Computed values

crystal; symmetry; theory; volume [Å³ per atom]; experiment
VScC2; R-3m, rhombohedral; r²SCAN; 10.4; -
Zn3LuCsTe5; R3m, rhombohedral; r²SCAN; 32.5; -
MoCa2O4; C2/m, monoclinic; r2SCAN+U; 14.7; -
Rb2NaRhF6; Fm-3m; r2SCAN+rVV10; 14.8; volume = 15.31 Å³/atom (diffraction)
Sr2FeO5C; Amm2, orthorhombic; r2SCAN+U; 13.7; -
ScSrF5; P4/nmm, tetragonal; r2SCAN+rVV10; 12.8; -
Zr5SnSb3; P63/mcm; r²SCAN; 22.1; -
LaTeI; Pnma, orthorhombic; r2SCAN+D4; 35.4; -
CsTaO2F2; P4/mmm; r2SCAN+rVV10; 16.7; -
MnVF6; P21/c; r²SCAN; 12.9; -
MoCl3; P-62m; vdW-DF3-opt2; 23.9; MoCl3 (C2/c): volume = 22.32 Å³/atom (diffraction)
Ba2MgGe2O7; P-421m; r²SCAN; 16.3; -
Sr2Ru3O10; C2/m; r²SCAN; 13.3; -
Mg2NI; P21/c, monoclinic; r²SCAN; 22.9; -
LiHfIrSn; F-43m; GGA-PBE; 16.9; -
Ru4BaSb12; Im-3, cubic; r²SCAN; 24.3; -
NaLaHf2O6; R3; r2SCAN+rVV10; 13.2; -
Ba2CaBiO6; R-3; GGA-PBE; 16.6; -
B20 PtAl; P213; r²SCAN; 14.5; -
Rb2NaGdF6; I4/m; r2SCAN+rVV10; 17.2; -
CaO2H2; Pnma, orthorhombic; GGA-PBE; 10.9; CaO2H2 (P-3m1): volume = 10.96 Å³/atom (298 K, diffraction)
VTiF6; P312, trigonal; r2SCAN+U; 12.3; -
ThAsSe; P4/nmm, tetragonal; r2SCAN+rVV10; 24.1; -
Na3Sc4Ti2O8; R-3m; r²SCAN; 11.7; -